{"formula": "Cu2AgAu", "sg": "P2/m", "xc": "EAM (force field)", "volume [Å³/atom]": 14.7}
{"formula": "tetragonal B4InN5", "sg": "#119", "xc": "SevenNet-l3i5 (machine-learned potential)", "volume [Å³/atom]": 7.5}
{"formula": "rhombohedral Al2As2Ga3Sb3", "sg": "#160", "xc": "r2SCAN+D3(BJ)", "volume [Å³/atom]": 26.0}
{"formula": "orthorhombic AuInNiPd", "sg": "#47", "case": "-1% isotropic strain within the (001) plane", "xc": "rev-vdW-DF2", "volume [Å³/atom]": 15.6}
{"formula": "tetragonal NPSc2", "sg": "#123", "case": "1.5 GPa", "xc": "PBEsol", "volume [Å³/atom]": 14.6}
{"formula": "tetragonal Hg2MgTe4Zn", "sg": "#115", "xc": "PET-OMat-S (machine-learned potential)", "volume [Å³/atom]": 34.3}
{"formula": "tetragonal K2Li2SeTe", "sg": "#99", "case": "uniaxial strain ∥ [110]: -1.2%", "xc": "PBEsol", "volume [Å³/atom]": 26.3}
{"formula": "monoclinic AsB2Ga2N3", "sg": "#8", "xc": "HSE06", "volume [Å³/atom]": 10.5}
{"formula": "half-Heusler GaPtTa", "xc": "PET-OMat-S (machine-learned potential)", "volume [Å³/atom]": 18.6}
{"formula": "hexagonal-diamond Ge", "sg": "#194", "case": "uniaxial strain ∥ [1-100]: +1%", "experimental value": "unstrained Ge (Fd-3m): volume = 22.64 Å³/atom (298 K, diffraction)", "xc": "r2SCAN", "volume [Å³/atom]": 23.0}
{"formula": "tetragonal BC3Hf3", "sg": "#123", "xc": "PET-OMAD-S (machine-learned potential)", "volume [Å³/atom]": 11.6}
{"formula": "Mg2Sc6O", "sg": "Fm-3m", "xc": "r2SCAN+rVV10", "volume [Å³/atom]": 20.8}
{"formula": "tetragonal HfLi3Ti2", "sg": "#123", "xc": "r2SCAN", "volume [Å³/atom]": 17.2}
{"formula": "cubic BiIn4P3", "sg": "#215", "xc": "MACE-MPA-0 (machine-learned potential)", "volume [Å³/atom]": 29.7}
{"formula": "rhombohedral B5P3Sb2", "sg": "#160", "case": "+3% isotropic strain within the (0001) plane", "xc": "HSE06", "volume [Å³/atom]": 14.8}
{"formula": "trigonal BaBiO6Sb", "sg": "#149", "xc": "MACE-MPA-0 (machine-learned potential)", "volume [Å³/atom]": 17.5}
{"formula": "tetragonal CuKLi4O2Se", "sg": "#123", "xc": "HSE06", "volume [Å³/atom]": 16.6}
{"formula": "tetragonal Bi2BrLaO4", "sg": "#123", "case": "uniaxial strain ∥ [100]: -0.8%", "xc": "WC", "volume [Å³/atom]": 18.3}
{"formula": "triclinic CaLaNbO6Zn", "sg": "#1", "xc": "PBEsol", "volume [Å³/atom]": 12.3}
{"formula": "tetragonal ordered Zr2Si0.5Ge0.5", "sg": "#97", "xc": "r2SCAN", "volume [Å³/atom]": 19.7}
{"formula": "Ag2Ni3As", "sg": "R-3m", "xc": "MACE-MPA-0 (machine-learned potential)", "volume [Å³/atom]": 13.9}
{"formula": "rhombohedral K3Rb3S2Se3Te", "sg": "#146", "xc": "HSE06", "volume [Å³/atom]": 37.7}
{"formula": "cubic Li7Zn", "sg": "#225", "xc": "MS2", "volume [Å³/atom]": 17.6}
{"formula": "W3S8O", "sg": "Cmmm", "case": "at 6 GPa", "xc": "r2SCAN", "volume [Å³/atom]": 24.7}
{"formula": "orthorhombic CaCdMg2O4", "sg": "#65", "xc": "r2SCAN", "volume [Å³/atom]": 11.7}
{"formula": "Sc3InGaN5", "sg": "Imm2", "xc": "r2SCAN+SOC", "volume [Å³/atom]": 11.3}
{"formula": "orthorhombic Hg2SSe2TeZn2", "sg": "#25", "xc": "Stillinger-Weber (force field)", "volume [Å³/atom]": 25.9}
{"formula": "tetragonal Mo4Ta", "sg": "#139", "xc": "PBEsol", "remark": "doubtful: it relaxed to a cell whose proportions differ from the given one's by over 8%", "volume [Å³/atom]": 15.7}
{"formula": "trigonal Al3GaIn2N6", "sg": "#157", "xc": "SevenNet-l3i5 (machine-learned potential)", "volume [Å³/atom]": 12.5}
{"formula": "tetragonal Ag2AuMg3", "sg": "#123", "xc": "AM05", "volume [Å³/atom]": 17.6}
{"formula": "rhombohedral F6MoV", "sg": "#148", "xc": "MACE-MPA-0 (machine-learned potential)", "volume [Å³/atom]": 14.3}
{"formula": "trigonal AlAsIn2Sb2", "sg": "#156", "case": "-1% isotropic strain within the (0001) plane", "xc": "HSE06", "volume [Å³/atom]": 30.3}